Calculations on Al4As3P (P-43m) with PET-OMAD-S+D3(BJ) (machine-learned potential) yield a V/N of 22 Å^3/atom. Calculations on HfSSe (No. 10) with r2SCAN+D3(BJ) yield a V/N of 24 Å^3/atom. In experiments on TaC (Fm-3m), the volume is 11.04 Å³/atom (diffraction). Calculations on rock salt tantalum carbide (No. 225) with PBEsol yield a V/N of 11 Å^3/atom. With PBE+D3(BJ), we obtain for Cd6SeSTe4 (P3) a V/N of 32 Å^3/atom. Calculations on Cr2CN (No. 164) with PBE yield a V/N of 10 Å^3/atom. In the lab, HfGeO4 (I41/a) shows a volume of 10.34 Å³/atom (diffraction). With MACE-MPA-0+D3(BJ) (machine-learned potential), we obtain for HfGeO4 (Pc) a V/N of 11 Å^3/atom. In the lab, SiO2 (P41212) shows a volume of 14.27 Å³/atom (diffraction). With PBE, we obtain for alpha-cristobalite silica a V/N of 14 Å^3/atom. Measurements on Ag (P63/mmc) find a volume of 17.81 Å³/atom (diffraction). Calculations on hexagonal close-packed silver with SCC-DFTB (tight binding) yield a V/N of 19 Å^3/atom. Calculations on Si2GeN4 (Fd-3m) with MACE-MPA-0 (machine-learned potential) yield a V/N of 9 Å^3/atom. Calculations on TeSe3 (No. 229) with PBEsol yield a V/N of 24 Å^3/atom. With PET-OMat-S (machine-learned potential), we obtain for Si7C (No. 215) a V/N of 18 Å^3/atom. Experiment gives ZrSi (Pnma) a volume of 17.41 Å³/atom (diffraction). With r2SCAN, we obtain for α-zirconium monosilicide a V/N of 18 Å^3/atom. Calculations on Pa4S7O (P-43m) with MACE-MPA-0 (machine-learned potential) yield a V/N of 22 Å^3/atom. Calculations on ordered Ge0.375Si0.625 (No. 8) with PET-OMAD-S (machine-learned potential) yield a V/N of 21 Å^3/atom. Calculations on AuCu3Sn4 (No. 12) with PET-OMat-S (machine-learned potential) yield a V/N of 21 Å^3/atom. With PBEsol, we obtain for Ni6SiSe2 (I4mm) a V/N of 13 Å^3/atom.